Calculated properties

Compound  Symmetry  Theory  Result  measured
Sr8ON4  F-43m  hybrid DFT (HSE06)  calculated minimum direct energy gap 1.03 eV; calculated band gap with SOC 0.85 eV  -
GeS2  P42/nmc  hybrid DFT (HSE06)  calculated minimum direct energy gap 2.44 eV; calculated band gap with SOC 2.26 eV  GeS2 (amorphous): optical gap 3.07 eV (298 K, Tauc gap)
CuNbF8  P-1  hybrid DFT (HSE06)  calculated minimum direct energy gap 2.94 eV; calculated band gap with SOC 2.92 eV  -
Ba4Lu6O13  Iba2  hybrid DFT (HSE06)  calculated minimum direct energy gap 3.79 eV; calculated band gap with SOC 3.71 eV  -
Hf9Co6Sb10  P-4  hybrid DFT (HSE06)  calculated minimum direct energy gap 0.41 eV; calculated band gap with SOC 0.36 eV  -
ZnBeTe2  Cmmm  DFT (r2SCAN)  calculated minimum direct energy gap 2.28 eV  -
Ga2GeO5  P-6  hybrid DFT (HSE06)  calculated minimum direct energy gap 4.13 eV  -
FeInV2O8  Pnnm  r2SCAN+U  calculated minimum direct energy gap 2.47 eV  -
LiNbSeS  R3m  hybrid DFT (HSE06)  calculated minimum direct energy gap 1.90 eV; calculated band gap with SOC 1.07 eV  -
CsZr2V3O12  P213  hybrid DFT (HSE06)  calculated minimum direct energy gap 4.56 eV  -
cubic tin(II) tungstate  -  hybrid DFT (HSE06)  calculated minimum direct energy gap 4.74 eV; calculated band gap with SOC 4.55 eV  optical gap 2.91 eV (β, powder, microcubes)
double perovskite La2MgSnO6  -  hybrid DFT (HSE06)  calculated minimum direct energy gap 4.81 eV  -
HgMo2Te4  P-3m1  HSE06+D3  calculated minimum direct energy gap 1.44 eV; calculated band gap with SOC 0.94 eV; volumetric mass density 9.10 g/cm3; E_compound − E_competing phases 16 meV atom⁻¹  -
Nb3O4N2  P42/n  DFT (r2SCAN)  calculated minimum direct energy gap 0.19 eV; calculated band gap with SOC 0.10 eV  -
Cu2GaAlTe4  I-4  hybrid DFT (HSE06)  calculated minimum direct energy gap 1.70 eV; calculated band gap with SOC 1.36 eV  Cu2GaAlTe4 (alloy, I-42d): band gap 1.65 eV (film, optical absorption), band gap 1.42 eV (nanostructure)
TlPO3  P21/c  hybrid DFT (HSE06)  calculated minimum direct energy gap 5.45 eV; calculated band gap with SOC 5.14 eV; volumetric mass density 5.16 g/cm3; E_compound − E_competing phases -115 meV atom⁻¹  -
Cs5In(CN2)3  P1  DFT (r2SCAN)  calculated minimum direct energy gap 2.66 eV; calculated band gap with SOC 2.39 eV  -
Nb2Mo3O14  Imm2  hybrid DFT (HSE06)  calculated minimum direct energy gap 2.98 eV; calculated band gap with SOC 2.53 eV  -
AgCuZnSiS4  P21/c  hybrid DFT (HSE06)  calculated minimum direct energy gap 2.91 eV; calculated band gap with SOC 2.90 eV; volumetric mass density 4.09 g/cm3; E_compound − E_competing phases 28 meV atom⁻¹  -
WZ aluminium arsenide  -  hybrid DFT (HSE06)  calculated minimum direct energy gap 2.53 eV; calculated band gap with SOC 2.29 eV  AlAs (F-43m): smallest direct gap 3.13 eV (Γ point), band gap 2.16 eV (approximate)
tetragonal thallium indium selenide  -  hybrid DFT (HSE06)  calculated minimum direct energy gap 1.21 eV; calculated band gap with SOC 1.00 eV  smallest direct gap 1.36 eV (TlSe type, single crystal, forbidden direct transition, extrapolated to zero pressure, optical absorption), band gap 1.1 eV
aluminum trifluoride  P21/m  hybrid DFT (HSE06)  calculated minimum direct energy gap 10.20 eV  AlF3 (R-3c): band gap 11.0 eV (approximate value)
CsTaTeO6  P4122  hybrid DFT (HSE06)  calculated minimum direct energy gap 3.78 eV  -
HfSi3S8  P21  hybrid DFT (HSE06)  calculated minimum direct energy gap 2.35 eV; calculated band gap with SOC 2.34 eV  -